When BeZn3Te4 (space group P-43m) (+1.5% biaxial strain in the (111) plane, other dimensions held) is calculated with r²SCAN, the computed smallest direct gap is 2.082 eV.
Experimentally, Ga2Te5 (I4/m) has a smallest direct gap of 1.36 eV (film, optical absorption corrected for scattering). When Ga2Te5 (digallium pentatelluride) (space group I4/m) (+0.75% uniaxial strain along [100]) is calculated with r²SCAN, the computed band gap is 1.31 eV.
We ran DFT-LDA on MgPt2Ni (space group Cmmm) (+6.75% shear strain between [010] and [100]) and found that its computed band gap is 0.00 eV.
When PtAg3 (space group Pm-3m) is calculated with PET-OMAD-S (machine-learned potential), the lowest optical phonon at the zone centre (negative if imaginary) is 113.2 cm⁻¹.
We ran r2SCAN+SOC on LaScIn (space group P4/nmm) and found that its computed band gap is 0.00 eV.
When MgNb2Ni3 (space group P4/mmm) (-1.6% biaxial strain in the (001) plane) is calculated with GGA-PBEsol, the volume is 13.5 Å³/atom.
When ordered GaSe1.75S0.25 (space group P1) is calculated with GGA-PBEsol, the bulk modulus is 24 GPa.
When PtCuAl2 (space group I-4m2) is calculated with SevenNet-l3i5 (machine-learned potential), the elastic constant C44 is 4.92 GPa, the Poisson's ratio (Hill average) is 0.447, the longitudinal speed of sound in a polycrystal is 4.345 km/s, the transverse speed of sound in a polycrystal is 1.349 km/s and the elastic Debye temperature is 189.9 K.
We ran r²SCAN on TaSi2 (tantalum disilicide) (space group Cmcm) (remark: without LO-TO splitting) and found that its highest zone-center phonon is 449 cm-1.
We ran r²SCAN on ordered AlP0.4As0.6 (space group I-4m2) and found that its transverse speed of sound in a polycrystal is 3.868 km/s and its elastic Debye temperature is 457.5 K.
We ran AM05 on In3PO7 (space group R3m) and found that its electron effective mass is 0.29 m_e.
We ran r²SCAN on In3GaAl2P2As4 (space group P1) (remark: doubtful) and found that its static dielectric constant is 12.4.
When ordered Mg0.8Zn0.2S0.6Se0.4 (space group R3m) is calculated with HSEsol, the electron effective mass is 0.21 m_e.
We ran PET-OMAD-S (machine-learned potential) on MgGe2 (space group R-3m) and found that its formation energy is -0.09 eV/atom.
We ran evGW0@r2SCAN on ordered Sn0.8Si0.2S0.8Se1.2 (space group P3m1) and found that its computed smallest direct gap is 1.495 eV.
When ordered Rb0.25K0.75NaS (space group I4mm) (+5.4% shear strain between [100] and [001]) is calculated with r²SCAN, the mean distance to the nearest neighbour is 2.927 Å, the shortest distance from S to its first shell of neighbours is 2.766 Å and the longest distance from S to its first shell of neighbours is 3.502 Å.